Calculated properties

At the PET-OMat-S (machine-learned potential) level, B8FeMg3 in Cmmm (biaxially strained by +1.5% in the (001) plane) shows an elastic strain energy of 4.683 meV atom⁻¹ and an average of the two in-plane principal stresses (tension taken as positive) of 5.339 GPa.

According to PBE0, double perovskite Cs2F6InNa has a calculated energy band gap of 8.6 eV.

At the r2SCAN level, GeSi14C in P3m1 (+1.6% uniaxial strain along [11-20], other dimensions held) shows an average DOS within approximately ±0.4 eV of the Fermi level of 0.057 states/eV per atom.

Experiment gives Si0.8Ge0.2 (alloy, amorphous) an optical gap of 1.62 eV (film, hydrogenated (a-Si1-xGex:H), glow discharge). At the GFN1-xTB (tight binding) level, GeSi4 in C2/m (+2% uniaxial strain along [010]) shows a calculated energy band gap of 0.4 eV.

According to PBE, As2Ge2STe4 in Cm has an atomic volume of 29 Å^3/atom.

At the r2SCAN level, YScAl4N6 in Cm (-1.5% biaxial strain in the (001) plane) shows an electron band mass of 0.46 m_e.

According to vdW-DF-cx, PbZnSe2 in R3m (at 4.5 GPa) (remark: doubtful: the gap is so narrow that the bands may be crossed or inverted) has a calculated energy band gap of 0.1 eV.

When O2Si (P3121) is measured, the volume is 12.58 Å³/atom (diffraction). According to PBEsol, O2Si in I41/amd has an atomic volume of 9 Å^3/atom.